DFT (r2SCAN) predicts that Al3Zr2 (space group Cmmm) has a volume of 18.5 Å³ per atom.
DFT (r2SCAN) predicts that BaLi2GeTe4 (space group I-42m) has a volume of 32.4 Å³ per atom.
r²SCAN+rVV10 gives rock-salt LaSb (space group Fm-3m) (no spin) a volume of 34.8 Å³ per atom. As measured, LaSb (Fm-3m) has a volume of 34.17 Å³/atom (diffraction).
r²SCAN+rVV10 gives indium monoselenide (space group R-3m) a volume of 29.6 Å³ per atom.